Simulation summary

CaCuSb2 (P4/nmm) by PBEsol → volume per atom 23 Å^3/atom
KTaO3 (Pm-3m), started as P4mm by SevenNet-0+D3(BJ) (machine-learned potential) → volume per atom 13 Å^3/atom; vs experiment: volume = 12.69 Å³/atom (298 K, diffraction)
Sr3Ru2S7 (I4/mmm) by PBEsol → volume per atom 21 Å^3/atom
YI3 (P63/m) by r2SCAN → volume per atom 47 Å^3/atom; vs experiment: YI3 (R-3): volume = 42.23 Å³/atom (293 K, diffraction)
WTaPd4 (P4/mmm) by EAM (force field) (remark: doubtful: it relaxed to a cell whose proportions differ from the given one's by over 8%) → volume per atom 16 Å^3/atom
BiS2 (C2/m), -0.8% [001] uniaxial strain by r2SCAN+D3(BJ) → volume per atom 24 Å^3/atom
Ga4SbBi3 (P-43m) by LDA → volume per atom 30 Å^3/atom
Ga6As3P2Sb (Cm), +1% [001] uniaxial strain by r2SCAN → volume per atom 23 Å^3/atom
Rh4NiPtAl6 (C2/m) by MACE-MPA-0 (machine-learned potential) → volume per atom 13 Å^3/atom
NbMoWReSe8 (Pmm2), biaxially strained by -0.75% in the (010) plane by GFN1-xTB (tight binding) → volume per atom 18 Å^3/atom
Ca8Co (Fm-3m) by HSE12s → volume per atom 39 Å^3/atom
Sr6AlGaO2 (P4/mmm), P4/mmm ordering, 67% unlike pairs by PET-OMat-S (machine-learned potential) → volume per atom 28 Å^3/atom
SrIr2B2 (Fddd), biaxially strained by +4.5% in the (001) plane by PBEsol → volume per atom 16 Å^3/atom; vs experiment: unstrained SrIr2B2 (Fddd): volume = 15.19 Å³/atom (diffraction)
GeBi2S2Te2 (Imm2) by r2SCAN → volume per atom 31 Å^3/atom
full-Heusler VFe2Al, biaxially strained by -1% in the (001) plane by r2SCAN → volume per atom 11 Å^3/atom
Zr5PbSe8 (C2/m) by r2SCAN+rVV10 → volume per atom 24 Å^3/atom